sulphur trioxide (SO3) (P6322); TASK; median optical transition energy 6.460 eV
Hg3S2Se (I-4m2); SG4; atomic volume 26.6 Å³ per atom
Co4CuIn3 (P4/mmm); r2SCAN+rVV10; atomic volume 14.1 Å³ per atom
ScPt2Ga (P4/mmm); rMS-RPBEl; atomic volume 16.3 Å³ per atom
TaNb2SiGe (Pmc21); r²SCAN; DOS near EF (about ±0.4 eV) 0.505 states/eV per atom
PtNi2CuGa4 (P4mm); r²SCAN; ρ_calc 10.46 g/cc; avg. NN distance rNN 2.542 Å; cell length a 2.991 Å; cell length c 11.63 Å; mean first-shell distance at the Ga site 2.728 Å
Na3Ba3As2Bi (P-62m); GW (G0W0@HSE06); theoretical minimum direct band gap 1.654 eV
GdInCl6 (C2/c); r2SCAN+D3(BJ); largest atomic spin magnetic moment 6.758 μB
MgLaIrGe2 (I-4m2), +3.6% strain applied along the [001] axis; HSE; atomic volume 19.8 Å³ per atom
Cr5Al2CN2 (R-3m), ferromagnetic; GGA-PBEsol; DOS near EF (about ±0.4 eV) 0.842 states/eV per atom; degree of spin polarisation around EF 29.90 %; largest atomic spin magnetic moment 1.931 μB
CsSiS3 (P-1); PET-OMat-S (machine-learned potential) (remark: without LO-TO splitting); highest optical phonon frequency at Γ 544 cm⁻¹
Ga4Al2N3AsP2 (R3), under biaxial strain of +2.4% in the (0001) plane; MACE-MPA-0 (machine-learned potential); atomic volume 16.3 Å³ per atom
Cd5HgS3TeSe2 (Cm); GGA-PBEsol; atomic volume 27.5 Å³ per atom
niobium pentafluoride (NbF5) (P4/n); HSE06+D3; average electron effective mass 3.32 m₀
B2 CoFe (Pm-3m); GGA-PBEsol; heat of formation -0.03 eV/atom
Hf11Ru (Immm); rMS-RPBEl; DOS near EF (about ±0.4 eV) 1.044 states/eV per atom
FeAlGe (P4/nmm); r2SCAN+SOC; DOS near EF (about ±0.2 eV) 0.518 states/eV per atom
Mn2CrTe6 (C2/m); rev-vdW-DF2; atomic volume 25.3 Å³ per atom
CoNiGeSi (Pm), +0.5% biaxial strain in the (001) plane; r²SCAN; atomic volume 12.4 Å³ per atom
CoIr2Ge4 (C2/m); r²SCAN; total magnetic moment per atom 0.09 μB per atom
ordered Ge0.5Si0.5O2 (Fdd2), -1.5% strain applied along the [001] axis; vdW-DF-cx; atomic volume 15.1 Å³ per atom
V3Nb3Ge2Si (P-62m), at a pressure of 5 GPa; GGA-PBEsol; relative change in volume ΔV/V0 -2.610 %
B8 magnesium telluride; r2SCAN+D3(BJ); atomic volume 25.7 Å³ per atom; vs experiment: MgTe (P63mc): volume 32.42 Å³/atom (diffraction)
AgInSn (C2/m), -2% strain applied along the [001] axis; r²SCAN; longest center-to-vertex distance in the Ag coordination polyhedron 2.912 Å